## Ni2B (space group I4/mcm, No. 140)
PBEsol results
remark: without LO-TO splitting
top zone-centre optical mode: 500 cm-1

## Mg3In (space group P63/mmc), on the lattice of Ti3In
r²SCAN results
resistivity ρ at 300 K: 6 μΩ cm

## AlZn3GaSe6 (space group R3m, No. 160)
PET-OMAD-S+D3(BJ) (machine-learned potential) results
B0: 63 GPa

## Zr3Ru2NiGa3 (space group P-62m, No. 189)
LDA results
density of states within about 0.2 eV of the Fermi energy: 0.631 states/eV per atom

## KAg2Cu3P2 (space group R-3m, No. 166)
r2SCAN+rVV10 results
V/N: 18 Å3/atom

## MgAl2O4 spinel (space group Fd-3m)
r²SCAN results
average electronic part of the relative permittivity: 2.903
n_avg (long-wavelength limit, mean over directions): 1.704
birefringence (ne − no): 0.000
expt.: electronic permittivity 2.96 (square of refractive index), refractive index 1.72 (cubic spinel, ceramic)

## CaPb3 (space group Pm-3m, No. 221)
PET-OMAD-S (machine-learned potential) results
V/N: 29 Å3/atom
expt.: volume 29.25 Å³/atom (diffraction)

## PoTeSe4 (space group P2/m, No. 10)
vdW-DF2 results
VRH shear modulus G: 10.88 GPa
E_VRH: 28.31 GPa
highest zone-center phonon frequency of the computed cell: 180.2 cm-1
mixing energy relative to TeSe2 and PoSe2 in the R-3m structure: 1.410 meV per atom
Poisson's ratio νH in the Hill approximation: 0.300

## In2Al4N5As (space group Cm, No. 8)
r²SCAN results
V/N: 14 Å3/atom

## Na2SiSeO6 (space group R3), +1.5% biaxial strain in the (11-20) plane
GW (G₀W₀@r2SCAN) results
calculated electronic band gap: 5.8 eV

## ordered InSe0.75S0.25 (space group Cm, No. 8)
BEEF-vdW results
V/N: 32 Å3/atom

## In5GaAs2P2Sb2 (space group C2)
r2SCAN+rVV10 results
remark: doubtful: the gap is so narrow that the bands may be inverted
hole eff. mass (directional harmonic avg.): 0.057 mₑ

## Ti2W3 (space group R-3m, No. 166)
HSE06 results
density of states within about 0.2 eV of the Fermi energy: 0.874 states/eV per atom

## BaVO2 (space group R-3m, No. 166)
CHGNet 0.3.0 (machine-learned potential) results
remark: not the ground state
lowest ω_opt(Γ) (< 0 if imaginary): 91.60 cm-1

## MgCu2GeTe4 (space group I-42m, No. 121), +4.5% biaxial strain in (001), no Poisson relaxation
HSE06 results
calculated minimum direct band gap: 0.738 eV
E(ε) − E(0): 33.75 meV per atom
⟨σ∥⟩ (tension positive): 3.780 GPa

## Zn3Ag (space group Cmmm, No. 65)
PET-OMat-S (machine-learned potential) results
lowest ω_opt(Γ) (< 0 if imaginary): 47.34 cm-1